C4H16Cl4CuN6 (C2/c): calculated and measured properties

Volume. Calculations give 10.44 Å³/atom with r2SCAN+rVV10. In the lab it is 11.14 Å³/atom (293 K, diffraction).